DFT results

TaPd2 (Immm); HSE06; atomic volume 15.5 Å³ per atom; vs experimental value: volume 15.36 Å³/atom (diffraction)
BaSrBiTaO6 (Cm); r2SCAN; average electron effective mass 0.63 m_e